First-principles data

r2SCAN+rVV10 predicts that a NbIr2(102) slab (P4/mcc) has a surface energy per unit area of 2.42 J m⁻².

r2SCAN predicts that FeSn2 (I4/mcm) has a density of 8.42 g cm⁻³, an energy relative to the most stable decomposition products of 127 meV atom⁻¹, a cohesive energy of 3.57 eV per atom and a D(E_F) of 0.19 per eV per atom.

r2SCAN gives BaTmCuS3 (Cmcm) (remark: 4f levels left out) a computed band gap E_g of 1.39 eV.

r2SCAN gives LiAsTeO6 (R3) a shear modulus G of 25 GPa and an elastic modulus (E) of 68 GPa.

r2SCAN predicts that Ba2Nb4O7 (P4/mmm) has a density of 6.65 g cm⁻³, an energy relative to the most stable decomposition products of 71 meV atom⁻¹ and a D(E_F) of 0.19 per eV per atom.

HSEsol predicts that AgSc23Te12S24 (Pmm2) has a ΔH_f of -1.81 eV per atom.

r2SCAN+U predicts that a Sr4MnTi3O12(211) slab (Im-3m) has a surface energy per unit area of 1.30 J m⁻².

r2SCAN predicts that AlZr3Ti5WO20 (P1) has a ΔH_f of -3.30 eV per atom.

r2SCAN+rVV10 gives CsKPtTe2Se (P-1) a ΔH_f of -0.86 eV per atom.

r2SCAN+U+rVV10 gives a Li2V4O11(110) slab (C2/m) an ionisation energy of 8.20 eV.

r2SCAN gives NaHfTa6Bi (P4/nmm) a density of 13.12 g cm⁻³, a cohesive energy of 6.43 eV per atom and a D(E_F) of 0.937 per eV per atom.

r2SCAN gives a LaNiSi2(100) slab (Cmcm) (spin polarization neglected) a surface energy per unit area of 1.47 J m⁻².

r2SCAN gives a Cu3Au-type Pt3Ge(110) slab a surface energy per unit area of 1.04 J m⁻².

HSE06 with spin-orbit coupling predicts that NaBiS2 (sodium bismuth sulfide) (C2/c) has a computed band gap E_g of 0.71 eV. Experiment gives NaBiS2 (alloy, Fm-3m) a band gap of 1.4 eV (nanostructure, optical absorption).

r2SCAN gives KCaSbO4 (Pbcn) a cell volume per atom of 14.8 A^3/atom.

r2SCAN gives BiRuS (Pbca) a computed band gap E_g of 0.62 eV.